First-principles data

Task: estimate the PBEsol+SOC result for InAl2Sb3 [P3m1] (at 3 GPa).
Answer: calculated energy gap 0.60 eV

Q: What does HSE06 give for Cs4I3Br [Im-3m, cubic] (at 3 GPa)?
A: The calculated energy gap is 4.82 eV.

Q: What does LDA give for TaBiCa2O6 [P4/mmm, tetragonal]?
A: The calculated energy gap is 0.00 eV.

Q: What does PBE+D3(BJ) give for CdPbS2 [P-6m2, hexagonal]?
A: The calculated energy gap is 0.00 eV.

When GaTe0.5Se0.5 (alloy, monoclinic, C2/m) is measured, the band gap is 1.8 eV (nanostructure, photoluminescence).
Task: estimate the PBE+D3 result for Ga2TeSe [P-3m1, trigonal] (-1% isotropic strain within the (0001) plane).
Answer: calculated energy gap 0.50 eV

Task: estimate the r2SCAN result for AlGa3P4 [P3m1, trigonal] (keeping the Ga3AlAs4 lattice).
Answer: calculated energy gap 1.43 eV

As measured, unstrained Si3N4 (amorphous) has a band gap of 5.0 eV (298 K).
Q: What does PBE0@PBE give for beta-silicon nitride [P6_3/m, hexagonal] (+0.5% uniaxial deformation along [0001])?
A: The calculated energy gap is 6.31 eV.

Task: estimate the GW (G0W0@PBE) result for GeSi3O8 [Pmmm, orthorhombic] (+2.25% shear deformation between [001] and [100]).
Answer: calculated energy gap 6.63 eV

Task: estimate the PBE+D3(BJ) result for GaInSSe [R3m, rhombohedral].
Answer: calculated energy gap 0.57 eV

In experiments on GaNb3 (Pm-3n), the band gap is 0 eV (a metal, no gap).
Q: What does LDA give for A15 GaNb3 [Pm-3n, cubic]?
A: The calculated energy gap is 0.00 eV.

Q: What does B3LYP give for titanium orthosilicate [Cmmm, orthorhombic] (-3% isotropic strain within the (001) plane)?
A: The calculated energy gap is 3.13 eV.

Task: estimate the HSE06 result for manganese(II) chloride [C2/m, monoclinic].
Answer: calculated energy gap 4.89 eV

Q: What does WC give for Cu3AuO2 [R-3m, rhombohedral] (at 2.5 GPa)?
A: The calculated energy gap is 0.53 eV.

Task: estimate the LDA result for RuPdGe [P6_3/mmc, hexagonal] (keeping the PdNiGe lattice).
Answer: calculated energy gap 0.00 eV

Task: estimate the rev-vdW-DF2 result for macedonite (lead titanate).
Answer: calculated energy gap 1.74 eV

Task: estimate the WC result for CrZrN2 [R-3m, rhombohedral].
Answer: calculated energy gap 0.00 eV